1. zircon-type LuPO₄(1 1 0) slab, 9.6 Å thin film: PBE ionization potential 7.48 eV
2. Cd₅HgSe₂Te₄ [P3m1], selenium-site bismuth (Bi(Se)) (site 2 of 2), 1 out of 6: r2SCAN computed max. energy gap near EF 0.234 eV, computed electronic gap between occupied and empty levels 0.000 eV
3. sodium iron oxide Na₂FeO₄ [Cmcm], sodium-site magnesium (Mg(Na)) (6-fold site), 8.33% Mg-doped: HSE06 computed max. energy gap near EF 1.799 eV, computed electronic gap between occupied and empty levels 0.053 eV, net magnetic moment of the simulation cell (spin only) 11 Bohr magnetons, max. atomic spin moment ms 1.489 Bohr magnetons
4. ordered GeTe₀.₂₅Se₀.₇₅ [R3m]: LDA compression modulus 50 GPa; vs observed: GeTe0.25Se0.75 (alloy, P63mc): bulk modulus 20 GPa (synchrotron powder XRD in a diamond anvil cell)
5. hafnium titanium niobium nitride HfTiNbN₃ [I4mm], (1 1 0) slab, 8.7 Å thin film: PBEsol γ_surf 1.50 J m-2
6. Ga₄Al₂N₃P₃ [P3m1], neutral missing nitrogen atom (v(N)) (site 1 of 3), calculated in a cell of 36 atoms: PBEsol average displacement of first-nearest-neighbor atoms away from the defect site -0.098 Å, maximum host-atom displacement Δr_max 0.776 Å
7. Cu₃TaSeS₃ [R3m]: r²SCAN+rVV10 electron effective mass m* 1.16 mₑ
8. MgZnPI(112̄0) slab [P3m1], 8.5 Å thin film: HSE06 computed energy band gap 2.50 eV
9. hcp Cu(112̄0) slab [P6₃/mmc], 5.1 Å thin film: PBEsol work function φ 4.17 eV; vs observed: Cu (Fm-3m): work function 4.65 eV (clean metal electrode)
10. Ga₄P₃N [P4̄3m]: PBE volume per atom 18.3 Å³/atom
11. tantalum sulfide Ta₂S₅ [Pmmn]: PBEsol cell parameter a 4.622 Å, lattice constant b 15.00 Å, c-axis length 5.113 Å, density ρ 4.893 g/cc, mean nearest-neighbour (NN) spacing 2.266 Å, smallest interatomic separation 2.159 Å
12. ordered Ga₀.₅Al₀.₅As₀.₇₅Sb₀.₂₅(112̄0) slab [R3m], 4.1 Å thin film: PBEsol mean nearest-neighbour (NN) spacing 2.430 Å, height difference between the highest and lowest nuclei in the film 2.985 Å, smallest interatomic separation 2.401 Å